Simulation summary

Li2GeO3 (Imm2) by PBEsol => formation energy -2.0 eV/atom
La5CoSn (P4/mmm) by HSE06 (remark: doubtful: it includes the strain energy of another functional's geometry) => formation energy -0.2 eV/atom
V4W5 (C2/m) by PET-OMat-S (machine-learned potential) (remark: without LO-TO splitting) => highest zone-center phonon frequency 284 cm-1
LaCuGe (P63/mmc) by PBEsol+SOC => density of states within about 0.2 eV of the Fermi level 0.343 states/eV per atom
Al3CoNi (P3m1) by PET-OMat-S (machine-learned potential) => bulk modulus 135 GPa
CuAgZnBr4 (P1), ordering with P1 symmetry, 67% of pairs unlike by OFR2 (remark: doubtful: it includes the strain energy of another functional's geometry) => energy relative to the P222 order 12.36 meV/atom
MgGe2ZnO4 (Pmm2) by rev-vdW-DF2 => formation energy -1.5 eV/atom
InAl3P3As (P3m1) by r2SCAN => elastic Debye temperature 424.1 K
InS (Pnnm), ε_[001] = +1.5%, uniaxial by TASK => mean electron effective mass 0.57 m_e; vs experiment: unstrained InS (orthorhombic, Pnnm): electron mass 0.4 m_e
C8H7BrO2 (P-1) by rVV10 => volume 10 Å³/atom; vs experiment: volume 10.70 Å³/atom (173 K, diffraction)
CuAgSbO3 (Pc) by HSE06 => lattice constant a 6.087 Å, lattice constant b 6.011 Å, lattice constant c 10.30 Å, density 6.911 g/cm³, mean distance to the nearest neighbour 1.984 Å, β of the conventional cell 119.5 °
UReB3 (P63/mmc), +2.4% axial strain along [11-20] at fixed cross-section by optB86b-vdW => density of states within about 0.2 eV of the Fermi level 0.781 states/eV per atom, energy relative to the unstrained cell 10.90 meV/atom, uniaxial stress, positive in tension 12.56 GPa
C14H20MnN2S10 (P-1) by r2SCAN (remark: doubtful: it includes the strain energy of another functional's geometry) => formation energy -0.1 eV/atom
Nb2CoIrPt8 (P-4m2) by PBEsol+DMFT => largest lasting moment of a d shell in the paramagnet 1.887 μB, largest instantaneous moment of a d shell 1.975 μB
Tl2MnSnTe4 (I-42m) by Hartree-Fock => computed band gap 5.7 eV
BaYMn2O6 (P4/mmm) by LDA+U+SOC => net magnetic moment 0.7 μB/atom